When the (001) surface of BiNb11Te16 in Pm (slab: large) is calculated with BEEF-vdW, on RPBE's structures, the adsorption energy of H by BEEF-vdW is -0.07 eV, the adsorption energy of N by BEEF-vdW is 0.18 eV and the adsorption energy of H less that of N by BEEF-vdW is -0.25 eV. When InGaN₂ in P4̄2₁m is calculated with HSE06 hybrid DFT, the theoretical band gap is 1.05 eV. In experiments on In0.5Ga0.5N (alloy, wurtzite, P63mc), the band gap is 1.75 eV (film, 295 K, optical absorption). When Li₂₀Sr₁₀GeSi₈O₃₆(O₂)₂ (100) in P1 is calculated with r2SCAN meta-GGA, the surface energy is 0.93 J/m². We ran r2SCAN meta-GGA on Hf2Cu2Ga3 in Cmcm and found that its energy of formation is -0.42 eV per atom.